When Al2S2BrI (Pmm2, #25) is calculated with r²SCAN+D4 (remark: doubtful), the electron effective mass m* is 0.43 m₀.
We ran r²SCAN+rVV10 on Ba2MnO2Cl2 (I4/mmm, #139) (in the Sr2MnO2Cl2 lattice) and found that its ⟨dNN⟩ is 2.435 Å and its ⟨d⟩ from the Ba site to its 4 NNs is 2.684 Å.
When KRb3Cl4F4 (Amm2, #38) (applied [001]–[100] shear of +1.8%) is calculated with DFT (PBEsol), the calculated Eg is 2.93 eV.
We ran TM on Ti2AlC (R-3m, #166) and found that its heat of formation is -0.72 eV/atom.
We ran rev-vdW-DF2 on Ta3MoZn2C2 (P3m1) (remark: doubtful: it includes the strain energy of another functional's geometry) and found that its heat of formation is -0.37 eV/atom.
When In3AlSbP3 (Pmm2, #25) is calculated with DFT-LDA, the calculated minimum vertical band gap is 0.321 eV.
In the lab, CdTe (F-43m) at ambient pressure shows a volume of 34.01 Å³/atom (diffraction). We ran PET-OMAD-S (machine-learned potential) on zinc-blende CdTe (F-43m) (at 2 GPa) and found that its volume is 32.8 Å^3/atom.
We ran r2SCAN meta-GGA on PtIn4 (Pm-3m, #221) and found that its heat of formation is -0.15 eV/atom.
When TaPtIn (F-43m, #216) is calculated with HSE06 hybrid DFT, the calculated minimum vertical band gap is 1.466 eV.
We ran r2SCAN meta-GGA on WTi3Si4 (Pmm2, #25) and found that its heat of formation is -0.36 eV/atom.
We ran HSE06 hybrid DFT on La2NbVO8 (I-4m2, #119) (remark: doubtful: it includes the strain energy of another functional's geometry) and found that its mixing energy relative to LaVO4 and LaNbO4 in the I41/amd structure is 1.705 meV/atom.
When Bi2O2Se (I4/mmm, #139) (+1% strain applied along the [001] axis) is calculated with DD-RSH-CAM, the calculated minimum vertical band gap is 2.138 eV.
We ran SevenNet-0 (machine-learned potential) on MoNiAl (P-6m2, #187) and found that its VRH shear modulus G is 66.49 GPa, its Young's modulus (Voigt–Reuss–Hill average) is 180.7 GPa, its elastic stiffness coefficient c11 is 288.0 GPa, its elastic stiffness coefficient c12 is 163.7 GPa, its elastic stiffness coefficient c13 is 161.2 GPa and its elastic stiffness coefficient c33 is 394.9 GPa.
When ScAl5N6 (P-4m2, #115) is calculated with r2SCAN meta-GGA, the unit-cell edge length a is 3.143 Å, the cell parameter along the c axis is 13.41 Å, the crystallographic density Dx is 3.308 g cm⁻³, the ⟨dNN⟩ is 1.916 Å, the shortest Al–neighbor distance in the first coordination shell is 1.901 Å and the longest Al–neighbour distance in the first coordination sphere is 1.905 Å.
When AgCdGaSe3 (Cm, #8) is calculated with B3LYP, the calculated Eg is 1.05 eV.
When LaAuO2 (R-3m, #166) is calculated with DD-r²SCANH, the calculated minimum vertical band gap is 4.558 eV.
When ordered AlP0.8Sb0.2 (R3m, #160) (in the Al5As4Sb lattice) is calculated with DFT (PBEsol) (remark: without LO-TO splitting), the maximum zone-center phonon frequency (no LO-TO splitting) is 416 cm^-1.
When Cd5Ag (P-6m2, #187) is calculated with r2SCAN meta-GGA, the polarization-averaged intraband plasma energy is 7.035 eV, the ħω_p,ab is 7.075 eV, the intraband plasma energy for polarisation parallel to the c axis is 6.956 eV, the mean ρ0 × λ over crystal directions is 14.11 10⁻¹⁶ Ω m², the ab-plane ρ × λ is 13.19 10⁻¹⁶ Ω m² and the ρλ figure of merit for c-axis transport is 16.39 10⁻¹⁶ Ω m².
When Nb2N (P4_2/mnm, #136) is calculated with MN15-L, the N(E) within ~0.2 eV of EF is 0.680 states/eV per atom.
We ran DFT (PBEsol) on Mg2CuInS4 (I-42m) and found that its calculated Eg is 1.14 eV.
When In2ScGaN4 (R3m) (on the lattice of Y2ScGaN4) is calculated with HSE06 hybrid DFT, the calculated minimum vertical band gap is 1.872 eV.
When Zn2BiSbO6 (R-3, #148) is calculated with DFT (PBEsol), the electron effective mass m* is 0.34 m₀.
When W2MoGeC4 (P3m1, #156) ((11-20) biaxial strain, ε = +0.5%) is calculated with DFT (PBEsol) (remark: without LO-TO splitting), the maximum zone-center phonon frequency (no LO-TO splitting) is 727 cm^-1.
When Ta2W2Ru (I4/mmm, #139) is calculated with r2SCAN meta-GGA, the lowest optical phonon frequency at Γ (imaginary shown as negative) is 103.7 cm^-1, the phonon resistivity ρph perpendicular to c at room temperature is 28.39 μΩ cm, the phonon-induced electrical resistivity in the c direction at room temperature is 37.25 μΩ cm, the electron-phonon coupling constant λ is 0.677 and the electron mean free path λ (300 K) is 5.725 nm.
When La2MgZnN (P4/mmm, #123) (3 GPa) is calculated with r2SCAN meta-GGA, the lowest optical phonon frequency at Γ (imaginary shown as negative) is -26.87 cm^-1.
We ran SevenNet-0 (machine-learned potential) on Cs2Rb6TeSe3 (Fmm2, #42) and found that its VRH shear modulus G is 4.92 GPa, its Young's modulus (Voigt–Reuss–Hill average) is 13.06 GPa, its maximum phonon frequency at Γ (simulation cell) is 82.55 cm^-1, its mixing energy relative to CsRb3Te2 and CsRb3Se2 in the P-4m2 structure is 5.590 meV/atom, its VRH Poisson's ratio is 0.327 and its vL (polycrystal) is 2.427 km/s.
We ran GFN1-xTB (tight binding) on ordered Sn0.875Ge0.125 (I-42m, #121) (remark: doubtful; without LO-TO splitting) and found that its maximum zone-center phonon frequency (no LO-TO splitting) is 262 cm^-1.
When YVCu2Te4 (P2/m) is calculated with DFT (PBEsol), the lowest optical phonon frequency at Γ (imaginary shown as negative) is 23.17 cm^-1.
We ran HSE06 hybrid DFT on Ni2Ag5 (C2/m, #12) and found that its N(E) within ~0.2 eV of EF is 0.301 states/eV per atom.
When MgSc2O4 (R3m, #160) is calculated with HSE06 hybrid DFT, the calculated Eg is 5.89 eV.
We ran r2SCAN meta-GGA on YMnPb (P63/mmc) (on the lattice of ScMnPb) and found that its N(E) within ~0.2 eV of EF is 0.743 states/eV per atom, its DOS spin polarization near EF is -43.02 % and its largest local magnetic moment (spin contribution) is 3.871 Bohr magnetons.
We ran GAM on YPt2NiB (P4/mmm, #123) and found that its N(E) within ~0.2 eV of EF is 0.645 states/eV per atom.